| Formula | Symmetry | System | observed | Method | Remark | Result |
|---|---|---|---|---|---|---|
| alpha-Bi2O3 | - | (010) facet, 8.1 Å film | - | PBE+D4 | - | ionization potential 5.03 eV |
| Ge3 Si2 Sn1 | Imm2 | - | - | GGA-PBE | - | lattice constant a 4.099 Å; lattice constant b 12.28 Å; lattice constant c 5.804 Å; density 4.464 g/cm³; mean distance to the nearest neighbour 2.463 Å; shortest distance between two atoms other than H 2.428 Å |
| AgBiS2 | R-3m | - | AgBiS2 (alloy, Fm-3m): band gap 0.79 eV (photothermal deflection spectroscopy) | HSE06@PBE | - | calculated band gap 1.07 eV |
| As1 P1 Se2 Te1 | Cm | nanosheet, 2 layers | - | HSE06@PBE | doubtful | electron affinity 4.18 eV |
| anti-Th3P4-type La4Sb3 | - | Sb-site Bi, 1 in 12 | - | GGA-PBEsol | - | lattice constant a 9.584 Å; mean distance from the doped site to its 8 nearest neighbours 3.357 Å; change in volume per atom 0.427 % |
| Fe4Ni | C2/m | (100) surface, 17.2 Å film | - | MACE-MPA-0 (machine-learned potential) | - | surface energy 2.75 J/m2 |
| scheelite-type ZrSiO4 | - | (001) facet, 5.2 Å film | - | HSE06@PBE | - | electron affinity 2.42 eV |
| MgSnN2 (magnesium tin nitride) | P3m1 | (11-20) facet, 6.9 Å film | bulk MgSnN2 (alloy, Fm-3m): band gap 2.3 eV | vdW-DF2 | - | calculated band gap 0.48 eV |
| In2Ga3As5 (indium gallium arsenide) | Cm | - | - | r²SCAN | - | lattice constant a 13.68 Å; lattice constant b 4.127 Å; lattice constant c 10.13 Å; β of the conventional cell 119.3 ° |
| Sc2GaAlO6 (scandium gallium aluminum oxide) | R3 | - | - | MACE-MPA-0+D3(BJ) (machine-learned potential) | - | bulk modulus 191 GPa |
| Cd4 Hg4 S3 Se4 Te1 | R3m | - | - | GGA-PBE | - | energy of mixing from CdHgSSe and CdHgTeSe in the R3m structure 7.583 meV/atom |
| rutile VO2 | P42/mnm | - | - | GGA-PBE | - | magnetic moment 0.33 μB/atom |